Computed values

Calculations on trigonal InVSbF₆ [No. 143] (+2% biaxial strain in the (0001) plane, other dimensions held) with r2SCAN+rVV10 yield a maximum spin magnetic moment on a single atom of 2.361 Bohr magnetons, an energy relative to the unstrained structure of 4.350 meV/atom and a ⟨σ∥⟩ (tension positive) of 2.062 GPa. With rVV10+U+SOC, we obtain for MnMgC2O6 [R-3] a maximum spin magnetic moment on a single atom of 4.639 Bohr magnetons and a largest single-atom μ_orb (magnitude) of 0.000 Bohr magnetons. With HISS, we obtain for rhombohedral OsYH₆ [No. 166] (remark: doubtful: the result may have an error that comes from the set-up or the analysis) a maximum spin magnetic moment on a single atom of 0.463 Bohr magnetons. With SCAN+rVV10, we obtain for Mg3NiO4 [Pm-3m] (+3% uniaxial strain along [110], other dimensions held) a maximum spin magnetic moment on a single atom of 1.571 Bohr magnetons. When MnBa2TeO6 (Fm-3m) is measured, the ordered moment is 4.34 μB (for Mn, 2.1 K, neutron powder diffraction). Calculations on cubic MnBa₂TeO₆ [No. 225] with PBEsol (remark: not the ground state) yield a maximum spin magnetic moment on a single atom of 4.110 Bohr magnetons. Experimentally, unstrained RuLaBa2O6 (P-1) has an ordered moment of 1.96 μB (powder, for Ru, neutron diffraction). With TPSSh, we obtain for triclinic RuLaBa₂O₆ [No. 2] (-0.5% biaxial strain in the (100) plane) (remark: not the ground state) a maximum spin magnetic moment on a single atom of 2.065 Bohr magnetons. With MS1, we obtain for orthorhombic VK₂I₃F [No. 71] a maximum spin magnetic moment on a single atom of 2.673 Bohr magnetons. With PBEsol, we obtain for Mn2YBiO6 [R3] (on the lattice of Mg2YBiO6) a maximum spin magnetic moment on a single atom of 3.629 Bohr magnetons. With PBEsol+SOC, we obtain for LiFeF4 [Cmmm] (+1.6% uniaxial strain along [100]) a maximum spin magnetic moment on a single atom of 4.072 Bohr magnetons and a largest single-atom μ_orb (magnitude) of 0.017 Bohr magnetons. With optPBE-vdW, we obtain for orthorhombic V₂TiO₄ [No. 74] a maximum spin magnetic moment on a single atom of 2.248 Bohr magnetons. With LDA, we obtain for Ca2VI6 [P-31m] a maximum spin magnetic moment on a single atom of 2.645 Bohr magnetons. Calculations on tetragonal NiCs₂O₂ [No. 139] with r²SCAN yield a maximum spin magnetic moment on a single atom of 1.312 Bohr magnetons.